FeC6O3SCl2 (P-1): calculated and measured properties

Volume
- calculated, r2SCAN+rVV10: 16.57 Å³/atom
- lab: 17.24 Å³/atom (150 K, diffraction)